Computed values

* ScHf3C2S2 (space group P3m1): DFT-PBEsol density of states within about 0.2 eV of the Fermi energy 0.325 states/eV per atom, VRH shear modulus G 128.9 GPa, E_Hill 309.8 GPa, elastic modulus C11 329.4 GPa, elastic modulus C12 85.92 GPa, elastic modulus C13 98.47 GPa
* GdCoC2 (space group Cc): DFT-HSE06 magnetic moment 1.7 μB/atom
* Hf3ZrTiSe10, chlorine incorporated on the selenium sublattice (Cl_Se) (site 2 of 10) in a sheet, 1 in 20: vdW-DF-cx calculated max. energy gap near E_F 0.623 eV, calculated highest occupied to lowest unoccupied eigenvalue gap 0.000 eV
* RuPt4Pd3(100) surface (space group I4/mmm), 9.7 Å film: r2SCAN+SOC (remark: doubtful: it includes the strain energy of another functional's geometry) specific surface energy 2.1 J/m²
* ordered In0.2Al0.8P(100) surface (space group I-4), 13.1 Å film: DFT-PBEsol (remark: doubtful: the cell isn't fully relaxed) CBM depth below vacuum 4.5 eV
* Ta2Co3Al3 (space group P-4m2), platinum incorporated on the cobalt sublattice (Pt_Co) (next to 4 Al, 4 Co and 4 Ta), 1 in 12: DFT-PBEsol (remark: doubtful) total spin moment m_s of the cell 1.963 Bohr magnetons
* MnCo2 (space group Fd-3m), iron incorporated on the manganese sublattice (Fe_Mn), 1 in 8: HSE12 (remark: doubtful: the cell isn't fully relaxed) density of states within about 0.4 eV of the Fermi energy 0.291 states/eV per atom, spin polarization near the Fermi level -33.67 %, total spin moment m_s of the cell 61.19 Bohr magnetons, largest atomic spin magnetic moment 4.193 Bohr magnetons
* ordered Zr0.8Ti0.2In (space group P4/mmm), neutral indium antisite on the titanium site (In_Ti), 40-atom cell, from the pure elements: SOGGA (remark: doubtful: it includes the strain energy of another functional's geometry) formation energy 0.5 eV
* Nb3W6Ta2Mo (space group Immm): PET-OMat-S (machine-learned potential) bulk elastic modulus 240 GPa
* ordered In0.5Ga0.5P(11-20) surface (space group R-3m), 6.0 Å film: HISS+SOC calculated smallest direct gap 0.877 eV; vs experiment: bulk In0.5Ga0.5P (alloy, F-43m): band gap 1.85 eV (direct)
* orthorhombic LuGaO3(100) surface, 5.5 Å film: r2SCAN+D4 CBM depth below vacuum 3.1 eV
* Tl2GeSe3 (space group P-1): SCAN+rVV10 calculated max. energy gap near E_F 1.350 eV, calculated highest occupied to lowest unoccupied eigenvalue gap 1.350 eV; vs experiment: band gap 1.7 eV (triclinic)
* Y2CoSi2(010) surface (space group C2/m), 6.1 Å film: DFT-r2SCAN average nearest-neighbor distance ⟨d_NN⟩ 2.562 Å, distance between the top and bottom atomic planes of the slab 4.169 Å, smallest interatomic separation 2.290 Å
* AgInTe2 (space group I-42d): DFT-r2SCAN elastic modulus C44 20.11 GPa, Poisson's ratio (Voigt–Reuss–Hill average) 0.346, aggregate compressional wave velocity V_P 3.230 km s⁻¹, aggregate shear-wave velocity V_S 1.566 km s⁻¹, Debye temperature Θ_D from the average sound velocity 161.6 K; vs experiment: longitudinal speed of sound 3.159 km/s (diamond-like, ceramic, ultrasonic resonance interference), transverse speed of sound 1.516 km/s (diamond-like, ceramic, ultrasonic resonance interference), Debye temperature 156 K (calorimetric, low-temperature heat capacity)
* PdZn5(110) surface (space group Amm2), 3.5 Å film: DFT-r2SCAN (remark: doubtful) density of states within about 0.2 eV of the Fermi energy 0.353 states/eV per atom
* MnPd4Cu4(110) surface (space group I4/mmm), 11.1 Å film: DFT-r2SCAN E_vac − E_F 4.8 eV
* TiNiAl2(110) surface (space group P4/mmm), 10.0 Å film: DFT-r2SCAN E_vac − E_F 4.5 eV
* Ti2W3(0001) surface (space group R-3m), 9.1 Å film: TM (remark: doubtful: it includes the strain energy of another functional's geometry) specific surface energy 3.1 J/m²
* D019 WCo3 (space group P63/mmc), magnesium incorporated on the tungsten sublattice (Mg_W), 1 in 6: DFT-PBEsol density of states within about 0.4 eV of the Fermi energy 1.039 states/eV per atom, total spin moment m_s of the cell 0.000 Bohr magnetons, largest atomic spin magnetic moment 0.000 Bohr magnetons
* Ru2PtCuAl2(110) surface (space group P4/mmm), 8.5 Å film: vdW-DF-cx density of states within about 0.2 eV of the Fermi energy 0.953 states/eV per atom
* ZrTa2Ir2Ga2(10-11) surface (space group R-3m), 7.4 Å film: DFT-r2SCAN specific surface energy 2.3 J/m²
* ZnIn2SnO6 (space group R3), neutral In interstitial, 40-atom cell, from the pure elements: mBEEF (remark: doubtful: it includes the strain energy of another functional's geometry) formation energy 5.7 eV
* YRh2Ga2 (space group P4/nmm): BEEF-vdW density of states within about 0.2 eV of the Fermi energy 0.528 states/eV per atom
* Ag2GeS2Te(100) surface (space group Imm2), 6.2 Å film: DFT-HSE06 average nearest-neighbor distance ⟨d_NN⟩ 2.350 Å, distance between the top and bottom atomic planes of the slab 4.534 Å, smallest interatomic separation 2.117 Å
* In2NbPO8 (space group Amm2): DFT-HSE06 lattice parameter a 6.773 Å, unit-cell edge length b 5.717 Å, c 8.368 Å, crystallographic density D_x 4.935 g/cm³, average nearest-neighbor distance ⟨d_NN⟩ 1.743 Å, mean interatomic distance between phosphorus and its 4 nearest neighbouring atoms 1.547 Å
* wurtzite zinc selenide, beryllium incorporated on the zinc sublattice (Be_Zn), 1 in 24: DFT-HSE06 (remark: doubtful: it includes the strain energy of another functional's geometry) substitution energy 0.1 eV
* Zr5P2Se4 (space group C2/m), neutral zirconium vacancy (V_Zr) (site 2 of 3), 33-atom cell, from the pure elements: HSE06+D3(BJ) (remark: doubtful: it includes the strain energy of another functional's geometry) formation energy 3.1 eV
* Ba3MgAg2 (space group P4/mmm), Cu substituting for Ag, 1 in 8: r2SCAN+SOC substitution energy 0.7 eV
* InSiTe3 (space group P-31m), platinum incorporated on the silicon sublattice (Pt_Si), 1 in 6: rVV10 lattice parameter a 7.204 Å, c 7.130 Å, mean dopant–neighbour distance over the 4 closest atoms 2.553 Å, change in cell volume per atom -0.821 %
* ZrCuGa(110) surface (space group F-43m), 12.5 Å film: PET-OMAD-S (machine-learned potential) specific surface energy 1.9 J/m²
* Mg2AuGa2 (space group C2/m): DFT-r2SCAN lattice parameter a 9.875 Å, unit-cell edge length b 3.609 Å, c 11.16 Å
* Ta2WMoC4 (space group P3m1), niobium incorporated on the tantalum sublattice (Nb_Ta) (site 1 of 2), 1 in 8: optB88-vdW density of states within about 0.4 eV of the Fermi energy 0.494 states/eV per atom